First-principles data

tellurium dioxide (Pmc2$_{1}$, #26) was studied in HSE06 hybrid DFT, where its theoretical band gap equals 4.32 eV. Experimentally, TeO2 (amorphous) has an optical gap of 3.37 eV.

Cs$_{2}$Cu$_{2}$TiSe$_{4}$ (P4$_{2}$/mcm, #132) was studied in r²SCAN+rVV10, where its average volume per atom equals 26.8 A^3/atom. Experimentally, it has a volume of 27.08 Å³/atom (153 K, diffraction).